Calculated properties

When Sr₂N (space group No. 166) is calculated with r2SCAN+D3(BJ), the density of states within about 0.2 eV of the Fermi level is 0.293 states/eV per atom and the mean Fermi velocity is 5.061 10⁵ m/s. When a sheet of MoAsF (space group No. 160) (1 layer) is calculated with LDA (remark: doubtful), the electron affinity is 4.86 eV. We ran PBEsol on Bi substituting for Se in PbSnSSe (space group Pmm2) (1 in 8) (remark: doubtful: it includes the strain energy of another functional's geometry) and found that its substitution energy is 1.73 eV. When a (0 0 1) slab of pyrite-type IrO₂ (7.3 Å film) is calculated with PBEsol, the mean distance to the nearest neighbour is 1.934 Å, the distance between the film's outermost nuclei is 6.335 Å and the shortest distance between two atoms is 1.870 Å. We ran PBEsol on the (001) surface of HfO2 (space group Pbca) (10.1 Å film) and found that its calculated smallest direct gap is 3.350 eV. Measurements on bulk HfO2 (monoclinic, P21/c) find a smallest direct gap of 5.61 eV (powder, 300 K, diffuse reflectance). When a neutral lithium vacancy defect in LiSrTiH₆ (space group No. 216) (36-atom cell) is calculated with PBEsol, the net spin moment of the cell is 3 μB and the largest spin moment on one atom is 0.575 μB. We ran r2SCAN+D3(BJ) on phosphorus replacing selenium (site 5 of 8) in HfZrTi₂Se₈ (space group No. 156) (12.5% P) and found that its lattice constant a is 3.663 Å, its lattice constant c is 23.78 Å, its mean distance from the doped site to its 3 nearest neighbours is 2.473 Å and its change in volume per atom is -2.307 %. When a neutral antimony self-interstitial in KCdSb (space group No. 129) (48-atom cell) is calculated with r2SCAN, the calculated widest gap near the Fermi level is 0.415 eV and the calculated gap between filled and empty levels is 0.000 eV. We ran GFN1-xTB (tight binding) on a neutral sulfur vacancy defect (site 3 of 3) in Nb₂W₂S₃Se₅ (space group No. 156) (36-atom cell) and found that its density of states within about 0.4 eV of the Fermi level is 0.560 states/eV per atom. We ran HSE06@PBE on zinc-blende GaAs (space group F-43m) and found that its calculated widest gap near the Fermi level is 1.234 eV and its calculated gap between filled and empty levels is 1.234 eV. In experiments on it, the band gap is 1.43 eV (bulk). We ran r2SCAN on Al₂PO₅ (space group No. 2) and found that its volume is 9.7 Å³ per atom. When Cd6Mg5HgS6Te6 (space group P31m) is calculated with r2SCAN+D4 (remark: doubtful: it includes the strain energy of another functional's geometry), the energy of mixing from CdHgSTe and CdMgSTe in the P3m1 structure is 14.98 meV/atom. When the (11-20) surface of Al2NP (space group P3m1) (6.9 Å film) is calculated with LDA, the mean distance to the nearest neighbour is 1.952 Å, the distance between the film's outermost nuclei is 6.318 Å and the shortest distance between two atoms is 1.800 Å. We ran MEAM (force field) on MnCo₃ (space group No. 221) and found that its shear modulus (Hill average) is 73.22 GPa, its Young's modulus (Hill average) is 194.7 GPa, its energy of mixing from Mn and Co in the Fm-3m structure is -76.13 meV/atom, its Poisson's ratio (Hill average) is 0.329, its longitudinal speed of sound in a polycrystal is 5.777 km/s and its transverse speed of sound in a polycrystal is 2.916 km/s. We ran MS2 on MgHgI₄ (space group No. 11) and found that its hole mass (harmonic mean over directions) is 0.660 m_e. When a (1 1 0) slab of tiemannite (HgSe) (6.5 Å film) is calculated with PBEsol, the surface energy is 0.23 J/m².